Within N12, V_Pt^{0} in yttrium platinum nickel carbide (Y2PtNiC) (P4/mmm) (30-atom host supercell, chemical potentials taken from the elemental phases) is found to have a formation enthalpy of 2.16 eV.
A neutral N interstitial in Ba7Bi3O2 (I4/mmm) (24-atom cell, from the pure elements) was studied in r²SCAN+SOC (remark: doubtful: it includes the strain energy of another functional's geometry), where its formation enthalpy equals -0.09 eV.
yttrium indium aluminum nitride (Y2In3Al3N8) (P-4) was studied in hybrid DFT (HSE06), where its computed maximum bandgap in the neighbourhood of the Fermi energy equals 2.215 eV and its computed occupied-unoccupied gap equals 2.215 eV.
Within DFT (r2SCAN), intermetallic Mn2Co4AlSn (C2/m) is found to have a near-Fermi-level density of states (DOS, window half-width ≈ 0.4 eV) of 0.594 states/eV per atom, an electron spin polarization in an energy window around EF of 17.10 % and a maximum atom-resolved spin moment of 3.163 Bohr magnetons.
Within vdW-DF-cx, intermetallic CaLa2Zn (Immm) is found to have a computed band-gap energy of 0.00 eV.
Within rVV10, Bi substituting for Se in Pd2SeS3 (P21) (1 in 4) is found to have an energy of substitution of 0.31 eV.
intermetallic V6Cr5Al (C2/m) was studied in DFT (r2SCAN), where its near-Fermi-level density of states (DOS, window half-width ≈ 0.4 eV) equals 0.889 states/eV per atom.
Ti_Al^{0} in Ti2Pt2Cu2InAl (P-4m2) (32-atom host supercell, chemical potentials taken from the elemental phases) was studied in DFT (PBEsol), where its formation enthalpy equals 0.99 eV.
Ir substituting for Pb in beta-PbO (Pbcm) (1 in 16) was studied in r²SCAN+rVV10, where its energy of substitution equals 3.74 eV.
Within hybrid DFT (HSE06), the (110) surface of KTaN2 (I-42d) (4.1 Å film) is found to have a computed band-gap energy of 1.79 eV. Experimentally, bulk KTaN2 (Pbca) has a band gap of 2.5 eV (powder, diffuse reflectance).
Within PET-MAD-S 1.6 (machine-learned potential), Ge_Mg^{0} in antifluorite Mg2Ge (Fm-3m) (24-site supercell, μ_Ge at the Ge-rich limit) is found to have a formation enthalpy of 1.29 eV.
Within DFT (PBEsol), a neutral P vacancy in CoPTe (Pmn21) (24-atom cell) is found to have a near-Fermi-level density of states (DOS, window half-width ≈ 0.4 eV) of 0.376 states/eV per atom.